Calculations on TaNi5 (space group Cmmm) with r²SCAN yield a formation energy per atom of -0.20 eV atom⁻¹.
Calculations on yttrium pyrogermanate (space group No. 12) ((001)-plane biaxial strain: +2%) with PBEsol yield an elastic strain energy of 5.655 meV per atom and a mean in-plane stress (negative in compression) of 3.340 GPa.
Calculations on Ga2CO (space group No. 115) with r²SCAN yield a min. optical phonon freq. at Γ (imag. as negative) of 176.0 cm^-1, a direction-averaged lattice contribution to the thermal conductivity at 300 K of 28.36 W/(m K), a lattice thermal conductivity perpendicular to the c axis at 300 K of 32.12 W/(m K), a κL along the c axis at 300 K of 20.86 W/(m K) and an isotropic average of the lattice thermal conductivity tensor at 300 K in the absence of isotopic disorder of 29.06 W/(m K).
Calculations on rubidium iodate (space group No. 160) (at the lattice parameters of CsIO3) with evGW0@r2SCAN yield a computed lowest direct bandgap of 5.808 eV. Experimentally, unstrained RbIO3 (R3m) has a band gap of 4.0 eV (powder).
With PBEsol, we obtain for KLiCu2Br4 (space group No. 23) (-1% [010] uniaxial strain) (remark: without LO-TO splitting) an ω_max(Γ) of 304 cm^-1.
Calculations on ZnO (space group P63mc) with PBEsol yield a min. optical phonon freq. at Γ (imag. as negative) of 47.33 cm^-1.
Calculations on Sn4S5Se3 (space group No. 156) with r2SCAN+D3(BJ) yield a formation energy per atom of -0.52 eV atom⁻¹.
Calculations on Ba2IrZnN (space group P4/mmm) (+1% uniaxial strain along [110]) with HISS (remark: without LO-TO splitting) yield an ω_max(Γ) of 814 cm^-1.